DFT results

Ni4SbAs3 [Cmcm] by r2SCAN meta-GGA → magnetic moment per atom 0.00 μ_B/atom
TiCu4As2P2 [P3m1] by r²SCAN+rVV10 → enthalpy of formation -0.31 eV atom⁻¹
Nb2ReCoB3 [Cmcm] by r2SCAN meta-GGA → enthalpy of formation -0.60 eV atom⁻¹
PtNi [#51] by r2SCAN meta-GGA → magnetic moment per atom 0.64 μ_B/atom [measured: Ni0.5Pt0.5 (alloy, Fm-3m): saturation moment per atom = 0.22 μB (average moment per atom)]
Pd3Te2 [R32] by r2SCAN meta-GGA → enthalpy of formation -0.40 eV atom⁻¹
FeHg2AgTe4 [#121] by r²SCAN+rVV10 → bulk modulus B_0 46 GPa
GaB [#2] by r2SCAN meta-GGA → ρ_calc 4.98 g/cm^3, ΔE vs. competing phases 83 meV atom⁻¹, cohesive energy of the solid 4.43 eV atom⁻¹, density of states at the Fermi energy 0.16 per eV per atom
ScSb3Te6 [P21/m] by r²SCAN+rVV10 → calculated band gap 0.51 eV
AlO4N [#62], (001) facet by r2SCAN meta-GGA → surface energy γ 0.30 J m-2
AlCo2U2 [#127], element: H by r2SCAN meta-GGA → average binding energy E_b of H inserted into the lattice voids 0.21 eV, volume expansion upon H insertion 13.1 %, hydrogen uptake in atoms per formula unit 2, energy of the H-filled structure relative to competing phases 207 meV atom⁻¹, ΔV per inserted H atom 5.6 Å3
CaMoO3 [Cmcm] by r²SCAN+U → largest site-resolved magnetic moment 0.96 μB, saturation magnetisation μ_0M_s 0.00 T, energetic preference for ferromagnetism over the lowest-lying alternative ordering -45 meV per magnetic atom
Pt2Fe3NaO9 [#167] by r²SCAN+U → enthalpy of formation -1.31 eV atom⁻¹